Q: What does DFT-PBEsol give for MgScZr₂ (space group P4mm)?
A: The ρ0λ averaged over transport directions is 13.63 10⁻¹⁶ Ω m², the (ρλ)_ab is 11.67 10⁻¹⁶ Ω m², the ρ0 × λ (∥ c) is 20.55 10⁻¹⁶ Ω m², the Voigt-Reuss-Hill Poisson ratio ν_VRH is 0.304, the vL (polycrystal) is 4.826 km s⁻¹ and the transverse elastic wave velocity in the polycrystal is 2.561 km s⁻¹.

Q: What does DFT-PBEsol give for Ga₂AlP₂As (space group I-4m2) (remark: doubtful)?
A: The me* is 0.36 m_e.

Task: estimate the TM result for TaWV₂S₈ (space group Pmm2) (+2.4% biaxial strain in the (010) plane, other dimensions held).
Answer: DOS within ~0.4 eV of EF 0.412 states/eV per atom, spin polarization near the Fermi level -17.32 % and largest local magnetic moment (spin contribution) 1.173 μB

Q: What does WC give for CsLiZn2P2 (space group P-3m1) (remark: doubtful: it includes the strain energy of another functional's geometry)?
A: The heat of formation is -0.46 eV per atom.

Q: What does DFT (LDA) give for ordered Si₀.₆₂₅Ge₀.₃₇₅ (space group Cm) (remark: doubtful: it includes the strain energy of another functional's geometry)?
A: The heat of formation is 0.03 eV per atom.

Task: estimate the DFT-HSE06 result for La₆N₄SeS (space group C2/m).
Answer: calculated energy gap 0.00 eV

Q: What does DFT-r2SCAN give for Ti₃In₂Al (space group P4/mmm)?
A: The DOS within ~0.2 eV of EF is 0.810 states/eV per atom, the unscreened plasma energy averaged over polarisation directions is 3.951 eV, the ωp (basal plane) is 4.590 eV, the ρ0λ averaged over transport directions is 12.71 10⁻¹⁶ Ω m², the (ρλ)_ab is 9.416 10⁻¹⁶ Ω m² and the ρ0 × λ (∥ c) is 42.30 10⁻¹⁶ Ω m².

Task: estimate the DFT-PBEsol result for BaLaS₂F (space group P4/nmm) (+1% biaxial strain in the (100) plane, other dimensions held).
Answer: energy difference ΔE with respect to the unstrained lattice 1.926 meV/atom and average in-plane stress (tensile positive) 1.204 GPa

Q: What does DFT-HSE06 give for CaMg₇Se₈ (space group F-43m) (remark: doubtful: it includes the strain energy of another functional's geometry)?
A: The mixing enthalpy with respect to F-43m MgSe and F-43m CaSe is 20.18 meV/atom.

Task: estimate the DFT-r2SCAN result for LaYMn₂Ru₂P₄ (space group C222).
Answer: cell parameter a 5.664 Å, cell parameter along the b axis 9.857 Å, unit cell dimension c 5.670 Å, ρ 6.964 g/cm3 and average nearest-neighbor distance 2.450 Å

Q: What does HISS+SOC give for LiSrP (space group P4/nmm)?
A: The calculated energy gap is 1.81 eV.

Q: What does PBEsol on HSE06 bands with spin–orbit coupling give for LiScSe₂ (space group P-3m1)?
A: The one-third of the trace of the electron mobility tensor at 300 K is 40.88 cm²/Vs, the electron mobility perpendicular to the c axis at 300 K is 48.53 cm²/Vs, the c-axis electron mobility at 300 K is 25.58 cm²/Vs, the direction-averaged hole drift mobility at 300 K is 71.25 cm²/Vs, the basal-plane μp at 300 K is 100.1 cm²/Vs and the hole mobility along the c axis at 300 K is 13.54 cm²/Vs.

Q: What does DFT (LDA) give for ordered Ge₀.₂₅Si₀.₇₅ (space group Pmma) (+2% uniaxial strain along [100])?
A: The calculated minimum vertical band gap is 0.213 eV.

Q: What does PET-OMat-S+D3(BJ) (machine-learned potential) give for P (space group R-3m) (at 6 GPa)?
A: The volume per atom is 16.7 A^3/atom.
In experiments on P (Cmce) at ambient pressure, the volume is 19.03 Å³/atom (293 K, diffraction).

Task: estimate the DFT-HSE06 result for CsKPtH₂ (space group R3m) (on the lattice of CsRbPtH2).
Answer: average nearest-neighbor distance 2.194 Å and average distance from the K site to its 7 nearest neighbors 3.243 Å

Q: What does SG4 give for Al₂GeS (space group I-42d) (-1% biaxial strain in the (110) plane)?
A: The energy difference ΔE with respect to the unstrained lattice is 1.939 meV/atom and the average in-plane stress (tensile positive) is -1.381 GPa.

Task: estimate the rVV10 result for Ti₂VZn (space group P4/mmm).
Answer: volume per atom 15.6 A^3/atom

Q: What does DFT-r2SCAN give for tetragonal PtS (-4.5% biaxial strain in the (100) plane)?
A: The volume per atom is 17.7 A^3/atom.
Experimentally, unstrained PtS (P42/mmc) has a volume of 18.36 Å³/atom (diffraction).

Q: What does r2SCAN+D3(BJ) give for Li₂SiSeS₂ (space group Cc)?
A: The heat of formation is -1.19 eV per atom.

Task: estimate the DFT-r2SCAN result for RuGe₂ (space group C2/m) (+1% uniaxial strain along [100], other dimensions held) (remark: without LO-TO splitting).
Answer: top zone-centre optical mode 323 cm^-1

Q: What does MACE-MPA-0 (machine-learned potential) give for α-Ca (+1.5% uniaxial strain along [111])?
A: The volume per atom is 43.1 A^3/atom.
Experimentally, unstrained Ca (Fm-3m) has a volume of 43.63 Å³/atom (299 K, diffraction).

Task: estimate the DFT-HSE06 result for Ti₂WMoC₄ (space group P2/m).
Answer: DOS within ~0.2 eV of EF 0.241 states/eV per atom

Q: What does DFT-PBEsol give for Fe₂CoB₂ (space group P2/m)?
A: The DOS within ~0.4 eV of EF is 0.889 states/eV per atom, the spin polarization near the Fermi level is -48.80 %, the maximum zone-centre vibrational frequency of the computational cell is 808.5 cm^-1 and the largest local magnetic moment (spin contribution) is 1.538 μB.

Q: What does DFT-PBEsol give for K₃AuSeS (space group R3c)?
A: The heat of formation is -0.95 eV per atom.